First-principles data

trigonal lithium niobate by PBE+D3 → elastic constant C33 229 GPa, elastic constant C44 56.3 GPa, elastic constant C66 67.7 GPa [measured: C33 245 GPa (single crystal), C44 60 GPa (single crystal, constant field), C66 71.67 GPa (single crystal, constant electric field, Brillouin scattering)]
α-SnS (Pnma) by r2SCAN+rVV10 → static permittivity 28 [measured: static permittivity 32 (orthorhombic, distorted NaCl)]
Na2Zn3(SeO3)4 (C2/c) by vdW-DF2 → lattice constant a 12.511 Å, lattice constant b 6.814 Å, lattice constant c 15.192 Å, cell angle β 90.63 degrees
β-strontium cyanamide by HSE06+D3 → energy of formation -0.9 eV per atom [measured: SrCN2 (phase not stated): formation enthalpy -72.5 kcal/mol (298 K)]
Li2In2SiSe6 (Cc) by rVV10 → energy of formation -0.7 eV per atom
boron suboxide (R-3m) by AM05 → computed band gap 1.8 eV
rock-salt ytterbium monoselenide (Fm-3m) by r2SCAN → isotropic shear modulus 44.5 GPa, isotropic Young's modulus 106 GPa, isotropic Poisson's ratio 0.194, elastic constant C11 151 GPa, elastic constant C12 11.5 GPa, elastic constant C13 11.5 GPa
ytterbium(II) chloride (Pbca) by HSE06 → lattice constant a 6.761 Å, lattice constant b 13.308 Å, lattice constant c 6.973 Å [measured: a = 6.7, b = 13.18, c = 6.96 Å (diffraction, on the paper's own axes)]
cubic CsSnCl3 (Pm-3m) by rVV10 → lattice constant a 5.576 Å [measured: a = 5.589 Å (powder XRD)]
γ′-Ni3Al (Pm-3m) by r2SCAN+D4 → volume 11 Å³ per atom
rock-salt magnesium oxide by MACE-MPA-0 (a learned potential that was trained on PBE), at its own relaxed structure and not DFT's → volume 10 Å³ per atom [measured: volume 9.28 Å³/atom (77 K, diffraction)]
CeMoO4Cl (Pc) by r2SCAN → volume 16 Å³ per atom [measured: volume 15.71 Å³/atom (297 K, diffraction)]
BaV6O11 (P63/mmc) by r2SCAN+D4 → energy of formation -2.8 eV per atom
lithium azide (C2/m) by LDA → energy of formation -0.4 eV per atom [measured: formation enthalpy 10.8 kJ/mol (298 K)]
ilmenite NaBiO3 (R-3) by HSE06, corrected for spin-orbit coupling → computed band gap 2.8 eV [measured: optical gap 2.6 eV (at an unstated temperature)]
Gd3Ga5O12 garnet by PBEsol → bulk modulus 167 GPa [measured: bulk modulus 168 GPa (garnet, single crystal, from measured elastic constants, Brillouin scattering)]
Sc2Al (P63/mmc) by PBE+D3 → volume 20 Å³ per atom
Heusler Ni2HfAl by vdW-DF-cx → lattice constant a 6.032 Å [measured: a = 6.081 Å (Cu2MnAl type)]
K3SbS4 (Cmc21) by r2SCAN+D4 (remark: without LO-TO splitting) → top optical phonon 378 cm⁻¹ [measured: highest zone-centre phonon 390 cm⁻¹ (powder, Raman)]
Magnéli phase tetravanadium heptoxide by optB86b-vdW → longitudinal speed of sound 8.31 km/s, transverse speed of sound 4.31 km/s, Debye temperature 664 K [measured: Debye temperature 729 K]
terbium indate (P63cm), geometry: r2SCAN by PBE0 (remark: 4f levels left out) → computed band gap 4.2 eV
orthorhombic gadolinium orthoferrite by BEEF-vdW (remark: in its own antiferromagnetic order) → net moment 0.0 μB per atom [measured: saturation moment per atom 0.0098 μB (orthoferrite, in a saturating field, weak ferromagnetic moment of canted antiferromagnet)]
L21 Co2FeGe by r2SCAN → spin moment of Co 1.54 μB, spin moment of Fe 3.12 μB [measured: ordered moment 2.56 μB (for Fe, 5 K, powder neutron diffraction)]
fluorite TbO2 (Fm-3m), 4f electrons in the valence by r2SCAN → volume 12 Å³ per atom [measured: volume 11.85 Å³/atom (diffraction)]
Hg3AsS4Cl (P63mc), geometry: r2SCAN by r2SCANh → computed least direct gap 2.70 eV
Rb2AgVS4 (Fddd) by PBE0 → volume 29 Å³ per atom [measured: volume 28.16 Å³/atom (diffraction)]
Pb3Bi(PO4)3 (Cc) by HSE06+D3 → volume 15 Å³ per atom
LaOs2 (P63/mmc) by vdW-DF3-opt2 → volume 19 Å³ per atom [measured: LaOs2 (Fd-3m): volume 19.29 Å³/atom (diffraction)]
STGS (P321) by revPBE (remark: of the electrons alone, at long wavelengths) → refractive index 1.84, birefringence 0.0668
indium antimonide-I by PBE+D3 → lattice constant a 6.544 Å [measured: a = 6.48 Å (300 K)]
inverse Heusler Fe2CoSi (F-43m) by rVV10 → volume 11 Å³ per atom
LiI (Fm-3m), on the r2SCAN+rVV10 structure by r2SCAN with spin-orbit coupling, by independent particles and with the shift to HSE06's gap, at 589 nm → refractive index 2.09, birefringence 0.000 [measured: refractive index 1.955 (at 589.3 nm)]